monoclinic Gd2Mo3O12: calculated and measured properties

Volume
- calculated, r2SCAN+U: 13.78 Å³/atom
- calculated, DFT-r2SCAN: 13.75 Å³/atom
- calculated, DFT-HSE06: 14.05 Å³/atom
- calculated, r2SCAN+U+rVV10: 13.52 Å³/atom
- expt.: 13.74 Å³/atom (300 K, diffraction)